Calculated properties

Cs2HfS4 (space group Cmcm) by r2SCAN+rVV10 -> mean atomic volume 30.2 Å^3/atom
Na3Li12MgTiV15O48 (space group P1, triclinic), non-spin-polarized by DFT (r2SCAN) -> mean atomic volume 12.2 Å^3/atom
Zn6GaHfSnO4N5 (space group Cc, monoclinic) by hybrid DFT (HSE06) -> mean atomic volume 12.7 Å^3/atom
BaGa2Se4 (space group Cccm, orthorhombic) by DFT (r2SCAN) -> mean atomic volume 29.4 Å^3/atom
Ca3Ga (space group Cmcm, orthorhombic) by DFT (r2SCAN) -> mean atomic volume 33.7 Å^3/atom
La3YS6 (space group P21/m, monoclinic) by r2SCAN+rVV10 -> mean atomic volume 24.1 Å^3/atom
YMgF5 (space group C2/c, monoclinic) by DFT (PBEsol) -> mean atomic volume 14.0 Å^3/atom
La4Si4O5N6 (space group P213, cubic) by DFT (r2SCAN) -> mean atomic volume 14.8 Å^3/atom
ZrPd3 (space group I4/mmm, tetragonal) by DFT (r2SCAN) -> mean atomic volume 16.1 Å^3/atom; vs experiment: ZrPd3 (P63/mmc): volume 15.74 Å³/atom (diffraction)
Fe4NiAu2 (space group I4/mmm, tetragonal) by DFT (r2SCAN) -> mean atomic volume 13.5 Å^3/atom
Zr4P2Te3 (space group P-3m1, trigonal) by r2SCAN+rVV10 -> mean atomic volume 23.7 Å^3/atom
ZnBe3Te4 (space group Pmn21, orthorhombic) by hybrid DFT (HSE06) -> mean atomic volume 23.9 Å^3/atom
Hg2Zn2TeSe3 (space group C2, monoclinic) by r2SCAN+rVV10 -> mean atomic volume 26.8 Å^3/atom
LaNd6BiO12 (space group R-3, rhombohedral) by r2SCAN+rVV10 -> mean atomic volume 17.3 Å^3/atom
PbHf2O5 (space group P21/c, monoclinic) by DFT (r2SCAN) -> mean atomic volume 13.8 Å^3/atom
SrY3Si4 (space group Pmmn, orthorhombic), non-spin-polarized by DFT (r2SCAN) -> mean atomic volume 23.1 Å^3/atom
Ac5OsS4 (space group I4/m, tetragonal) by DFT (r2SCAN) -> mean atomic volume 29.6 Å^3/atom
RbLiNd2Mo4O16 (space group C2/c, monoclinic) by DFT (r2SCAN) -> mean atomic volume 14.1 Å^3/atom; vs experiment: volume 14.05 Å³/atom (diffraction)
V4Sb7Se17 (space group P1) by r2SCAN+D4 -> mean atomic volume 25.8 Å^3/atom
AcTaO4 (space group Pnma) by hybrid DFT (HSE06) -> mean atomic volume 14.6 Å^3/atom
EuZr6WO16 (space group P1, triclinic) by DFT (r2SCAN) -> mean atomic volume 12.2 Å^3/atom
Ba7Hf4Nb2O19 (space group I4/mmm, tetragonal) by DFT (r2SCAN) -> mean atomic volume 14.8 Å^3/atom
La3SbO7 (space group Cmcm, orthorhombic) by hybrid DFT (HSE06) -> mean atomic volume 15.0 Å^3/atom
Lu7Pt16Cu8Be (space group P4/mmm, tetragonal) by DFT (r2SCAN) -> mean atomic volume 15.7 Å^3/atom